Calculated properties

crystal, symmetry, system, experimental value, functional, remark, enthalpy of formation [eV per atom]
TiRhCoTl, F-43m, -, -, RPA@PBEsol, doubtful: it includes the strain energy of another functional's geometry, -0.21
CdPbPSb, I212121, -, -, DFT (LDA), doubtful: it includes the strain energy of another functional's geometry, 0.19
Co2PtGeSi2, P4/mmm, -, -, MS0, doubtful: it includes the strain energy of another functional's geometry, -0.12
Ge2SnSSe2, C2, "C2 ordered phase, 50% dissimilar pairs", -, optB86b-vdW, doubtful: it includes the strain energy of another functional's geometry, -0.34
Cu2Li2MoO4, C2/m, -, -, DFT-r2SCAN, -, -1.32
Cs2Sn2O5, C2/m, -, -, DFT-PBEsol, -, -1.61
ZnGaSnSb3, Imm2, -, -, DFT-HSE06, -, -0.13
Nb2Sn, I4/mmm, -, -, DFT-r2SCAN, -, -0.19
YFe2NiGa4, R-3m, -, -, r2SCAN+rVV10, -, -0.27
In2Ga2PSb3, P3m1, -, -, OFR2, -, -0.12
U3Si, I4/mcm, -, "formation enthalpy = -105 kJ/mol (at 298 K, by calorimetry)", MACE-MPA-0 (machine-learned potential), -, -0.23
Ti3HfCN3, P4/mmm, -, -, DFT-PBEsol, -, -1.64
GeSn6C, Amm2, -, -, PET-MAD-S 1.6 (machine-learned potential), -, 0.41
HgIn4Sb4S, R3m, -, -, DFT (LDA), doubtful: it includes the strain energy of another functional's geometry, -0.12
Mg3YLu2Rh2Au, Amm2, -, -, PET-OMat-S (machine-learned potential), -, -0.67
AuTl, Pnma, -, -, DFT-PBEsol, -, 0.00
CaZrP2O8, C2/m, -, -, DFT-PBEsol, -, -2.90
scandium orthoaluminate (ScAlO3), P6_3/mmc, -, -, DFT-PBEsol, -, -3.00
SbNbO4, C2/c, -, -, DFT-r2SCAN, -, -2.26
pseudocubic Si3P4, P-43m, -, -, DFT-PBEsol, -, -0.13
BaSCl, C2/m, -, -, DFT-HSE06, -, -2.07
MgLaIrGe2, F222, F222 site ordering, -, DFT-PBEsol, -, -0.65
HfSe, P6_3/mmc, -, -, DFT-PBEsol, -, -1.20
Mg8SnSi3O16, Pm, -, -, DFT (LDA), doubtful: it includes the strain energy of another functional's geometry, -2.94